According to vdW-DF-cx, Na2Hg2CTe (P-6m2, #187) (lattice parameters set to Na2Hg2CSe values) (remark: doubtful: it relaxed to a cell whose proportions differ from the given one's by over 8%) has an electronic density of states near the Fermi level (within about 0.2 eV) of 0.377 states/eV per atom.

According to GGA-PBE, ordered LaAg2Al0.5Ga0.5 (R-3m, #166) (lattice parameters set to La2Ag4PbGa values) has a theoretical band gap of 0.0 eV.

At the r²SCAN level, NbW2Mo (P4mm, #99) shows an electronic density of states near the Fermi level (within about 0.2 eV) of 0.415 states/eV per atom and an average electron speed at the Fermi level of 7.784 10⁵ m/s.

At the PBE+D3(BJ) level, PbBi6Te10 (R-3m, #166) ((0001)-plane biaxial strain: -2.25%, cell clamped out of plane) shows an elastic strain energy of 11.66 meV per atom and an average of the two in-plane principal stresses (tension taken as positive) of -2.433 GPa.

At the LDA level, B2 TiOs (Pm-3m) shows a bulk modulus B of 282 GPa.

According to revPBE+D3(BJ), an isolated sheet of ordered In0.75Ga0.25Se0.75S0.25 (-2.4% in-plane biaxial strain) has a CBM depth below vacuum of 3.8 eV.

According to GGA-PBE, Co (Fm-3m) (remark: doubtful) has an electronic density of states near the Fermi level (within about 0.4 eV) of 2.295 states/eV per atom.

At the r²SCAN level, TaMo (Cmmm, #65) (+2.25% biaxial strain parallel to (100)) shows an electronic density of states near the Fermi level (within about 0.2 eV) of 0.734 states/eV per atom and an average electron speed at the Fermi level of 6.425 10⁵ m/s.

At the r²SCAN+rVV10 level, ordered PbS0.25Se0.5Te0.25 (Cm, #8) (remark: doubtful: it includes the strain energy of another functional's geometry) shows a formation enthalpy of -0.6 eV atom⁻¹.

At the MACE-MPA-0 (machine-learned potential) level, NaCl-type ZrS shows a volume per atom of 18 Å^3/atom. Measurements on ZrS (P4/nmm) find a volume of 19.88 Å³/atom (diffraction).

At the PBE+D3(BJ) level, SnHfS2Se2 (P3m1, #156) shows an arithmetic mean of the Voigt and Reuss shear moduli of 21.97 GPa, an E_Hill of 54.59 GPa, a C11 of 121.3 GPa, a C12 of 28.10 GPa and a C13 of 10.19 GPa.

At the GGA-PBE level, dhcp Pd (P63/mmc) (remark: without LO-TO splitting) shows a highest phonon wavenumber at q = 0 (without LO–TO splitting) of 211 1/cm.

At the GGA-PBE level, Pb2AlNbO6 (P4/mmm) (+1.5% biaxial strain in the (001) plane) (remark: doubtful) shows a me* of 0.43 m_e.

According to r²SCAN, Ti2NbVN4 (C2/m, #12) (+0.8% biaxial strain parallel to (100)) has a volume per atom of 10 Å^3/atom.

According to GGA-PBE, KCuZrS3 (Cmcm) (+1% biaxial strain in the (100) plane) (remark: doubtful) has a me* of 0.75 m_e.

At the PET-OMat-S (machine-learned potential) level, bct Sn (I4/mmm, #139) shows an arithmetic mean of the Voigt and Reuss shear moduli of 7.35 GPa, an E_Hill of 20.99 GPa, a C11 of 56.61 GPa, a C12 of 51.10 GPa, a C13 of 31.46 GPa and a C33 of 107.5 GPa. In experiments on Sn (I41/amd), the shear modulus is 18.4 GPa (cast) and the Young's modulus is 55 GPa (298 K).

At the GLLB-SC level, ordered Al0.25Ga0.75P (P-43m, #215) (-1.5% biaxial strain parallel to (001)) shows a theoretical band gap of 2.4 eV.

At the optB88-vdW level, 1T-SnSe2 (P-3m1) shows a theoretical band gap of 0.3 eV. Experimentally, SnSe2 (P-3m1) has a band gap of 1.0 eV (CdI2 type (C6), indirect).

According to revPBE, an isolated sheet of InBr has an ionisation energy of 5.1 eV.

At the GGA-PBEsol level, Cd6S5Te (P3m1, #156) shows a formation enthalpy of -0.6 eV atom⁻¹.

At the GGA-PBEsol level, Pt4AlTlP3I3 (P3m1, #156) (-3% uniaxial deformation along [0001]) shows an average lateral strain of 0.870 %.

At the LDA level, Sc2IrCoO6 (P4mm, #99) shows a theoretical band gap of 0.0 eV.

At the PET-OMAD-S (machine-learned potential) level, Cd4S3Se (P-43m) (+2% uniaxial strain along [110]) shows a volume per atom of 26 Å^3/atom.

According to PET-OMAD-S (machine-learned potential), Ti3InN4 (Pm-3m) has a bulk modulus B of 250 GPa.